Calculated properties

Formula  Symmetry  Case  Theory  Remark  Result  measured
β-MoSi2  P6222  +3.6% biaxial strain in the (0001) plane  DFT-PBEsol  -  elastic strain energy 41.26 meV atom⁻¹; mean in-plane stress σ∥ (positive = tensile) 12.94 GPa  -
rock salt nickel oxide  -  -  rVV10  not the ground state  mean atomic volume 9.6 Å³/atom  volume = 9.11 Å³/atom (diffraction)
Co₂FeMn  No. 10  biaxial ε∥ = -1.2%, (010) plane  DFT-PBEsol  -  theoretical bandgap 0.00 eV  -
Cs2FCl  P4/mbm  -  SevenNet-0 (machine-learned potential)  -  shear modulus (VRH average) 3.82 GPa; Hill-averaged Young's modulus 10.34 GPa; elastic constant C11 22.00 GPa; elastic constant C12 5.65 GPa; elastic constant C13 4.21 GPa; elastic constant C33 35.01 GPa  -
Ca₂HP  No. 156  -  vdW-DF-cx  -  mean atomic volume 24.1 Å³/atom  -
tetragonal BaO2  I4/mmm  -  GW (G0W0@PBE)  -  theoretical direct band gap 3.921 eV  -
B₅N₆Sc  No. 187  -  PET-OMat-S (machine-learned potential)  doubtful: it includes the strain energy of another functional's geometry  E_form -0.17 eV per atom  -
Ba2Al4AsP3  P21  -1.5% uniaxial strain along [100], other dimensions held  hybrid DFT (HSE06)  -  theoretical direct band gap 1.654 eV  -
half-Heusler BiCuMg  No. 216  -  optB86b-vdW  -  density of states within about 0.2 eV of the Fermi energy 0.191 states/eV per atom; ⟨vF⟩ 7.956 10⁵ m/s  -
yttrium oxide  No. 11  -  DFT-PBE  -  average electron effective mass 0.99 mₑ  -
ordered Ge₀.₂₅Si₀.₇₅  No. 115  biaxial ε∥ = +2.4%, (100) plane  PET-OMAD-S (machine-learned potential)  -  mean atomic volume 21.3 Å³/atom  -
In2Ga2Se3Te  P3m1  -  PET-OMat-S+D3(BJ) (machine-learned potential)  -  E_form -0.41 eV per atom  -
In3AlN4  Cm  -0.75% biaxial strain in the (001) plane  DFT-PBEsol  -  mean atomic volume 14.0 Å³/atom  -
WMo3Ni4  P-6m2  -  MACE-MPA-0 (machine-learned potential)  -  elastic constant C44 54.33 GPa; Poisson's ratio (Voigt–Reuss–Hill average) 0.425; longitudinal wave velocity of the polycrystalline aggregate 5.478 km s⁻¹; transverse acoustic velocity vT in polycrystalline form 1.979 km s⁻¹; ΘD (elastic) 282.2 K  -
ordered WS₀.₂₅Se₁.₇₅  No. 156  ε_biax = +2.4% in the (0001) plane, all other strains zero  GFN1-xTB (tight binding)  -  average electron effective mass 0.61 mₑ  -
MoO₉W₂  No. 65  -  DFT-PBEsol  doubtful: the gap is so narrow that the bands may be inverted  average electron effective mass 0.22 mₑ  -
NiTeSe  P3m1  +2% uniaxial strain along [0001], other dimensions held  WC  -  density of states within about 0.2 eV of the Fermi energy 0.487 states/eV per atom; ⟨vF⟩ 5.388 10⁵ m/s  -
BaHg₂S₇Si₂  No. 7  cell parameters taken from BaHg₂Si₂Se₇  DFT-PBEsol  -  average nearest-neighbor distance ⟨dNN⟩ 2.282 Å; d_avg (S site to first-shell neighbours) 2.218 Å  -
ordered Nb₀.₅Ta₀.₅Si₀.₅Ge₀.₅  No. 25  at a pressure of 10 GPa  BLYP  -  density of states within about 0.2 eV of the Fermi energy 0.370 states/eV per atom  -
ordered CsZnSbSe₀.₅S₂.₅  No. 8  -  PBE+D3(BJ)  doubtful  average electron effective mass 0.26 mₑ  -
2H-niobium diselenide  -  -  vdW-DF-C09  -  elastic constant C33 57.04 GPa; elastic constant C44 6.78 GPa; Poisson's ratio (Voigt–Reuss–Hill average) 0.306  C33 = 42 GPa (inelastic neutron scattering), C44 = 19.5 GPa
SSeZr  No. 156  -  PBE+D3(BJ)  -  shear modulus (VRH average) 26.71 GPa; Hill-averaged Young's modulus 64.82 GPa; elastic constant C11 123.4 GPa; elastic constant C12 25.18 GPa; elastic constant C13 9.28 GPa  -
ordered Sn₀.₂₅Ge₀.₇₅O₂  No. 12  -  DFT-PBE  -  mean atomic volume 10.4 Å³/atom  -
silver gallium sulfide  No. 40  -  DFT-PBEsol  -  mean atomic volume 21.4 Å³/atom  AgGaS2 (I-42d): volume = 21.30 Å³/atom (diffraction)
Fe3Ni3O8  Imm2  -1.6% uniaxial strain along [001]  DFT (LDA)  doubtful  density of states within about 0.4 eV of the Fermi energy 0.674 states/eV per atom; spin polarization around the Fermi energy -67.36 %; largest atomic spin magnetic moment 3.246 Bohr magnetons  -
CuO  P4/nmm  -  rev-vdW-DF2  -  mean atomic volume 11.8 Å³/atom  CuO (C2/c): volume = 10.11 Å³/atom (diffraction)
titanium dioxide  No. 154  -  Buckingham (force field)  -  mean atomic volume 21.4 Å³/atom  TiO2 (P42/mnm): volume = 10.41 Å³/atom (diffraction)
rock salt mercury telluride  -  -  DFT (r2SCAN)  -  density of states within about 0.2 eV of the Fermi energy 0.573 states/eV per atom; ⟨vF⟩ 7.812 10⁵ m/s  -
Nb3TiN4  P-6m2  -2% biaxial strain in the (0001) plane  DFT-PBE  -  strain perpendicular to the (0001) plane 0.667 %  -
ordered VW₀.₅Mo₀.₅S₄  No. 187  +2% [1-100] uniaxial strain  PBE+D3(BJ)  -  total magnetic moment per atom 0.13 μ_B/atom  -
Ge₂Se₂SnTe  No. 164  -  SevenNet-l3i5 (machine-learned potential)  -  lowest optical phonon frequency at Γ (imaginary shown as negative) -75.77 cm^-1  -
α-cristobalite-like carbon dioxide  -  -  DFT-PBEsol  without LO-TO splitting  ω_max(Γ) 1242 cm^-1  CO2 (alpha-CO2 (cubic), Pa-3): highest zone-centre phonon = 2344 cm⁻¹ (film, 65 K, infrared transmission spectroscopy)